Calculated properties

We ran LDA on Cs2TeCl4I2 [#139] (at 4.5 GPa) and found that its volume is 28.8 Å³/atom. When LaY2Tl3S3TeSe2 [#8] is calculated with GGA-PBEsol, the volume is 28.4 Å³/atom. When MgNiO2 [#123] is calculated with HSE, the volume is 9.2 Å³/atom. When K2HgPbO4 [#10] is calculated with HSE, the volume is 15.9 Å³/atom. We ran LDA on BeCdHg3S5 [R3m] and found that its volume is 22.4 Å³/atom. When Al3B3As4Sb2 [P3m1] (-0.75% biaxial strain in the (0001) plane) is calculated with r²SCAN, the volume is 19.8 Å³/atom. We ran r²SCAN on ordered In0.5Al0.5P [#122] and found that its volume is 22.9 Å³/atom. Experimentally, unstrained ScCuO2 (R-3m) has a volume of 12.75 Å³/atom (diffraction). We ran GGA-PBEsol on delafossite ScCuO2 [#166] (-1.6% uniaxial strain along [1-100]) and found that its volume is 12.4 Å³/atom.